First-principles data

## Cs2Pt3Se5 [R-3m]
HSEsol results
formation energy: -0.76 eV/atom

## Cs2Cr3NpO12 [R3]
r2SCAN results
density: 4.70 g/cm³
energy above competing phases: 59 meV/atom
cohesive energy: 5.01 eV/atom

## ThCl2F2 [I4/m]
r2SCAN+rVV10 results
bulk modulus: 31 GPa

## Co7Ge [P-6m2]
r2SCAN results
formation energy: 0.04 eV/atom

## strontium iodide [Pnma]
r2SCAN results
shear modulus: 7 GPa
Young's modulus: 19 GPa

## γ-Cu3Sn [Fm-3m]
r2SCAN results
magnetic moment: 0.00 μB/atom

## L12 Mn3Ir [Pm-3m]
PBE results
formation energy: -0.17 eV/atom

## Y4MnFe3O12 [P2_1/c]
r2SCAN results
spin polarisation of a current along its best direction: 0.0 %
largest altermagnetic splitting: 0.00 eV
mean altermagnetic splitting: 0.000 eV
lead of the best altermagnetic order over the best other: -5.5 meV per magnetic atom

## NdNiO3 [Pnma]
r2SCAN+U results
formation energy: -2.44 eV/atom

## N2IO6Br [P1]
DD-r2SCANH with spin-orbit coupling results
excess of the least direct gap over the band gap by DD-r2SCANH: 0.16 eV

## KNaO [P-62m]
PBE results
volume: 16.9 Å³/atom

## Li2US3 [C2/m]
HSE06 results
theoretical least direct gap: 2.29 eV
density: 4.79 g/cm³

## ScVNiAl [F-43m]
r2SCAN results
largest atomic moment: 2.43 μB
magnetisation: 0.58 T
size of the spin polarisation at Fermi level: 31 %
lead of parallel spins over the best other order: 88 meV per magnetic atom

## Cs2PdCl2F4 [I4/mmm]
r2SCAN results
volume: 22.7 Å³/atom

## Y2Ga3 [Immm]
PBE results
magnetic moment: 0.00 μB/atom

## Na2Mg(SeO4)2·2H2O [P-1]
HSE06 results
theoretical band gap: 5.95 eV

## Cr2SnS4 [Imma]
r2SCAN results
theoretical band gap: 0.00 eV

## K2CrP2 [Ibam]
r2SCAN+rVV10 results
volume: 26.6 Å³/atom

## Pb2CdF6 [I4/mmm]
PBE0 results
theoretical least direct gap: 5.72 eV
density: 7.40 g/cm³
energy above competing phases: 24 meV/atom

## YMnGe [P4/nmm]
r2SCAN results
lead of parallel spins over the best other order: -115 meV per magnetic atom

## Ba3Er4O9 [R32]
r2SCAN results
volume: 16.6 Å³/atom
observed: Ba3Er4O9 (R3): volume = 16.76 Å³/atom (diffraction)

## La2FeO2S2 [Ibam]
r2SCAN results
theoretical band gap: 1.23 eV

## LuPtSn [P-62m]
r2SCAN+rVV10 results
formation energy: -1.15 eV/atom

## CaPdBi [Pnma]
r2SCAN+rVV10 results
volume: 23.8 Å³/atom

## CsBiS2 [R-3m]
PBE results
volume: 31.3 Å³/atom

## RaBaPbTeO6 [P21/m]
HSE06 results
formation energy: -1.88 eV/atom

## K2AuBi [Cmcm]
r2SCAN results
Bader charge of Au: -0.71 e

## Li2Mn4Au3 [Amm2]
r2SCAN results
volume: 15.6 Å³/atom

## K2CoH7 [P6_3mc]
r2SCAN results
magnetic moment: 0.00 μB/atom

## PdTeSe [P3m1]
a Pourbaix diagram (r2SCAN, with tabulated energies of ions and oxides) results
share of its atoms other than O and H that dissolve or leave as gas at pH 1 and 0.8 V: 67 %
volume of the solids with oxygen that it turns into at pH 1 and 0.8 V, over its own: 0.4
driving force to decompose in water at pH 1 and 0.8 V: 0.38 eV per atom

## Li2BaP2O7 [Cmm2]
DD-r2SCANH with spin-orbit coupling results
excess of the least direct gap over the band gap by DD-r2SCANH: 0.43 eV

## RbBiOF2 [P4/nmm]
r2SCAN results
density: 6.67 g/cm³
cohesive energy: 3.81 eV/atom